Compound; Symmetry; Case; Method; Volume per atom [A^3/atom]; experimental value
ZrMoN2; No. 149; -; r²SCAN; 11.1; -
ZrGeO4; No. 109; -; PBEsol; 11.1; ZrGeO4 (I41/a): volume 10.41 Å³/atom (diffraction)
V8Pd; No. 139; at a pressure of 4.5 GPa; HSE06; 12.9; -
Cd2HgSTe2; No. 156; -; MS-PBEl; 32.1; -
Ba4AuGa; No. 123; -; r²SCAN+SOC; 43.4; -
Ti2CN; No. 141; -; rVV10; 10.1; -
In6PBi4Sb; P3m1; -; PBEsol; 35.1; -
anatase TiO2; -; +0.75% strain applied along the [100] axis; PET-MAD-S 1.6+D3(BJ) (machine-learned potential); 11.3; unstrained TiO2 (I41/amd): volume 11.36 Å³/atom (diffraction)
V5RuGa2; No. 115; -; HSEsol; 12.8; -
In2Al2P3As; P-4m2; -; GFN1-xTB (tight binding); 24.0; -
Sr2ZrPbO6; No. 14; -; SevenNet-0 (machine-learned potential); 14.8; -
NiPdAg4; No. 47; -; r²SCAN; 15.7; -
Hf3Zr3As3P2N; No. 8; -; HSE06; 17.8; -
SrPdAu4; P-6m2; -; HSE06; 20.9; -
Si2CGe; No. 186; -; r²SCAN+D3(BJ); 15.0; -
Ca2AgCuS4; No. 12; -; r²SCAN0+SOC; 21.0; -
CoPt7; No. 139; -; PBEsol; 14.6; -
LaEr2In; No. 123; -; PBEsol; 29.9; -
BaSrMg4Cu4; No. 65; -; PBEsol; 22.1; -
SiTe2; No. 122; -; PET-MAD-S 1.6 (machine-learned potential); 34.0; -
BeO; No. 136; -; Tersoff (force field); 7.9; volume 6.97 Å³/atom (diffraction)
ReAlSi; No. 107; -; WC; 13.5; -
wurtzite CdO; P63mc; -; r²SCAN; 16.5; CdO (Fm-3m): volume 12.94 Å³/atom (diffraction)
NiAl3; No. 12; +1% strain applied along the [100] axis; MEAM (force field); 14.1; -